DFT results

(010) cotunnite-type calcium hydride surface, 3.6 Å thick film by HSE06@PBE → theoretical direct band gap 5.040 eV
half-Heusler lithium zinc arsenide (space group F-43m, cubic) by PET-OMAD-S (machine-learned potential) → longitudinal sound velocity vl (polycrystalline) 4.839 km s⁻¹, transverse sound velocity vt of the polycrystalline aggregate 2.933 km s⁻¹, Debye temperature from elastic constants 375.8 K
(110) MoTiN surface (space group I41md, tetragonal), 4.4 Å thick film by MACE-MPA-0 (machine-learned potential) → surface energy γ 2.36 J/m2
ScFeRh (space group Imma) by LDA → magnetic moment per atom 0.67 μB/atom
ZnMgTe2 (space group R3m, rhombohedral), Ag_Zn (site 1 of 2), substituted fraction x = 1/8 by PBE+D3(BJ) (remark: doubtful) → total spin magnetic moment of the cell 0.493 Bohr magnetons, largest local spin magnetic moment μ_spin 0.059 Bohr magnetons
Ga3In2Sb5 (space group R3m) by PBE (remark: doubtful) → mean density of states in a window of roughly ±0.4 eV centred on EF 0.033 states/eV per atom
TiS (space group P-6m2), (11-20) surface, 11.4 Å film by PBE → surface energy γ 1.65 J/m2
ε-iron monosilicide (space group P213, cubic), P_Si, doped with 25% phosphorus by HSE06 → theoretical E_LUMO − E_HOMO 0.097 eV, total spin magnetic moment of the cell 1 Bohr magnetons, largest local spin magnetic moment μ_spin 1.185 Bohr magnetons
(010) NiPtGeSi surface (space group P21/m, monoclinic), 7.2 Å thick film by PBE → vacuum work function 4.71 eV
(001) indium surface (space group I4/mmm, tetragonal), 10.8 Å thick film by PBE+D3(BJ) (remark: doubtful: it includes the strain energy of another functional's geometry) → surface energy γ 0.67 J/m2; vs observed: In (I4/mmm): mean surface energy = 0.63 J/m² (generally measured just below the melting point)
rhombohedral sodium niobium oxide (space group R3c, rhombohedral) by PET-OMat-S (machine-learned potential) → mean atomic volume 12.6 Å3/atom; vs observed: volume = 11.93 Å³/atom (84 K, diffraction)
(11-20) PbBaS2 surface (space group R-3m, rhombohedral), 8.7 Å thick film by PBEsol → ionization energy 3.99 eV
SbAs7S12 (space group Pm, monoclinic) by PBE+D3(BJ) → mean Sb–neighbor distance (3 nearest neighbors) 2.597 Å, mean As–neighbor distance (3 nearest neighbors) 2.396 Å
GaIn2PAs2 (space group Imm2, orthorhombic), Cd_In (next to 4 As), substituted fraction x = 1/10 by PBEsol (remark: doubtful) → total spin magnetic moment of the cell 0.188 Bohr magnetons, largest local spin magnetic moment μ_spin 0.014 Bohr magnetons
SrAl2Si2 (space group P-3m1), neutral Si-on-Al antisite, 30-atom cell, from the pure elements by r2SCAN → energy of formation 0.86 eV
1T-hafnium diselenide, 2D sheet, 3 monolayers by PBE+D3(BJ) → cleavage energy Ecl 0.46 J/m2
(100) In3Sc2YN6 surface (space group C2/m, monoclinic), 9.8 Å thick film by PBEsol → ⟨dNN⟩ 2.166 Å, slab thickness d between the centres of the outermost atoms 8.220 Å, min. internuclear distance 2.107 Å
BC8 germanium, V_Ge (q = 0), 32-atom host supercell by r2SCAN → mean outward NN displacement Δr around the defect -0.406 Å, largest displacement of a host atom 1.175 Å
GaAl4N5 (space group R3m), Ge substituting for Ga, 1 in 4 by PBEsol → a 3.113 Å, c 38.08 Å, average distance from the impurity site to the 4 nearest atoms 1.884 Å, volume change per atom -0.063 %
Cd3SrF8 (space group Pm-3m, cubic) by PET-MAD-S 1.6 (machine-learned potential) → mean atomic volume 13.7 Å3/atom
(010) AlIn2PAs2 surface (space group Cm, monoclinic), 4.2 Å thick film by HSE06@PBE → theoretical direct band gap 2.483 eV
CuS2 (space group Pnnm) by PBE+D3(BJ) → mean density of states in a window of roughly ±0.4 eV centred on EF 0.437 states/eV per atom
YLuO3 (space group C2/m) by vdW-DF-C09 (remark: doubtful) → electron effective mass m* 0.47 mₑ
(010) GaAgCa2 surface (space group Amm2, orthorhombic), 4.1 Å thick film by PBEsol → mean density of states in a window of roughly ±0.2 eV centred on EF 0.730 states/eV per atom